Computed values

Q: What does r²SCAN give for ZnInAlO4 [Imma] (+3.38% shear strain between [100] and [001])?
A: The calculated smallest valence-to-conduction band gap at the same k-point is 2.756 eV.

Q: What does HSE06@PBE give for SbSBr [Pnma, No. 62]?
A: The calculated smallest valence-to-conduction band gap at the same k-point is 2.571 eV.
When it is measured, the band gap is 2.2 eV.

Q: What does r²SCAN give for TiSi2O6 [C222, No. 21] (at 4 GPa)?
A: The calculated smallest valence-to-conduction band gap at the same k-point is 4.786 eV.

Task: estimate the HSE06@PBE result for marcasite-type OsAs2.
Answer: calculated smallest valence-to-conduction band gap at the same k-point 1.554 eV

Task: estimate the LDA result for Sc3GaO6 [R3] (at 20 GPa).
Answer: calculated smallest valence-to-conduction band gap at the same k-point 4.245 eV

Task: estimate the PBE+D3(BJ) result for BiSb3Se3Te3 [R3m] (-0.8% uniaxial strain along [100]).
Answer: calculated smallest valence-to-conduction band gap at the same k-point 0.216 eV

Task: estimate the PBE0 result for BiSbSe2Te [R3m, No. 160] (remark: doubtful: the step to a band edge, which was taken from another method's bands, may not hold here).
Answer: calculated smallest valence-to-conduction band gap at the same k-point 0.579 eV
Experiment gives BiSbSe2Te (alloy, R-3m) a band gap of 0.16 eV (300 K, onset of infrared transmittance).

Task: estimate the rSCAN result for ScGaO3 [R3c].
Answer: calculated smallest valence-to-conduction band gap at the same k-point 4.598 eV

Task: estimate the r²SCAN result for InBPSb [R3m, No. 160].
Answer: calculated smallest valence-to-conduction band gap at the same k-point 0.807 eV

Q: What does PBEsol give for α-cristobalite SiO2 [P41212] (-1% uniaxial strain along [001])?
A: The calculated smallest valence-to-conduction band gap at the same k-point is 5.554 eV.
As measured, unstrained SiO2 (P42/mnm) has an optical gap of 8.75 eV (single crystal, 290 K, optical absorption threshold).

Q: What does PBEsol give for LiMnF3 [R-3, No. 148]?
A: The calculated smallest valence-to-conduction band gap at the same k-point is 2.726 eV.

Q: What does r²SCAN give for a sheet of ZnAu2SiS4?
A: The calculated smallest valence-to-conduction band gap at the same k-point is 2.050 eV.

Task: estimate the GFN1-xTB (tight binding) result for MoSSe [P3m1, No. 156] (remark: doubtful: it relaxed to a cell whose proportions differ from the given one's by over 8%).
Answer: calculated smallest valence-to-conduction band gap at the same k-point 0.626 eV

Q: What does PBE give for MgHf2O5 [Cmcm, No. 63] (on the lattice of MgTi2O5)?
A: The calculated smallest valence-to-conduction band gap at the same k-point is 5.336 eV.

Task: estimate the HSE06@PBE result for willemite-II Si3N4 (-1.5% uniaxial strain along [111]).
Answer: calculated smallest valence-to-conduction band gap at the same k-point 5.596 eV
Experimentally, unstrained Si3N4 (Fd-3m) has a band gap of 4.85 eV (powder, soft X-ray emission and absorption).

Q: What does r²SCAN give for LuTlTe2 [I4/mcm, No. 140]?
A: The calculated smallest valence-to-conduction band gap at the same k-point is 1.758 eV.